Calculated properties

trigonal CdS (space group P3m1, #156) by optB86b-vdW → heat of formation -0.59 eV/atom; vs observed: CdS (P63mc): formation enthalpy -161.9 kJ/mol (single crystal, 298 K)
tetragonal SnTl2Sb (space group P4/nmm, #129) by r2SCAN meta-GGA → heat of formation 0.09 eV/atom
Ca2In5Si (space group P4/mmm) by r2SCAN meta-GGA → heat of formation -0.29 eV/atom
zinc blende CoO by r2SCAN meta-GGA → heat of formation -1.12 eV/atom; vs observed: CoO (Fm-3m): formation enthalpy -237.9 kJ/mol
tetragonal CuTcHf2Sb2 (space group P-4m2, #115) by DFT (PBE) → heat of formation -0.28 eV/atom
cubic SrLiSb (space group F-43m, #216) by DFT-LDA → heat of formation -0.84 eV/atom
wurtzite-stannite CdCu2SiSe4 by r2SCAN+rVV10 → heat of formation -0.46 eV/atom
cubic AlIrSi (space group F-43m, #216) by r2SCAN meta-GGA → heat of formation -0.67 eV/atom